First-principles data

- CaSr3S4 in P4/mmm, +1.5% biaxial strain in the (100) plane: HSE06 calculated lowest direct band-gap energy E_dir 3.426 eV
- Cd4MgHgSe5Te in Cm: r2SCAN hole effective mass mh* harmonically averaged over directions 0.282 m0
- Al₂Ga₃BAs₆ in P3m1, +1.6% isotropic strain within the (0001) plane: MS2 volume per atom 22.0 Å^3/atom
- MoSSe in Pnma: LDA calculated VBM–CBM gap 0.00 eV [observed: MoSSe (P3m1): band gap = 1.96 eV (film, 1 layer, 13 K, scanning tunnelling spectroscopy)]
- AuRbH₃ in I4/mmm: BLYP hole effective mass mh* harmonically averaged over directions 0.560 m0
- AlScMgO₄ in Imma: OFR2 calculated lowest direct band-gap energy E_dir 4.338 eV
- K2SrIn in P4/mmm: HSE06 electronic density of states near the Fermi level (within about 0.2 eV) 0.889 states/eV per atom, arithmetic mean of the Voigt and Reuss shear moduli 3.41 GPa, Young's modulus E in the Hill approximation 8.94 GPa, c11 12.31 GPa, c12 3.62 GPa, c13 7.02 GPa
- Al₃GaP₃As in Pm: r2SCAN volume per atom 21.1 Å^3/atom
- YVN2 in R-3m: r2SCAN+SOC volume per atom 11.1 Å^3/atom
- Hf₃Sb₂ in R-3m: HSE06 ΔEf -0.39 eV per atom
- Al₂ZrZn₃Ir₆ in Immm, -1.5% isotropic strain within the (100) plane: PET-OMat-S (machine-learned potential) E_strained − E_unstrained 8.094 meV per atom, mean in-plane stress σ∥ (positive = tensile) -6.161 GPa
- CdLi₂SiSe₂STe in Cm, +2.4% biaxial strain parallel to (001), zero out-of-plane strain: SevenNet-l3i5 (machine-learned potential) E_strained − E_unstrained 6.481 meV per atom, mean in-plane stress σ∥ (positive = tensile) 1.633 GPa
- V₂NbC₂ in R-3m: PBEsol volume per atom 10.9 Å^3/atom
- Ga₂Cu₂Se₃S in C2, under 3 GPa: evGW0@r2SCAN calculated lowest direct band-gap energy E_dir 1.338 eV [observed: CuGaS0.5Se1.5 (alloy, I-42d) at ambient pressure: band gap = 1.87 eV (experimental value quoted from Samanta)]
- Cu₃Mo in P4/mmm: LDA ΔEf 0.11 eV per atom
- GaPSSe3 in P1, +1.5% biaxial strain in the (001) plane: r2SCAN (remark: without LO-TO splitting) maximum zone-center phonon frequency (no LO-TO splitting) 507 cm^-1